How well do first-principles methods describe Sm2NiGa9Ge2 (P4/nmm)?

Volume: experiment: 18.60 Å³/atom (298 K, diffraction) | calculated: r2SCAN 18.56 Å³/atom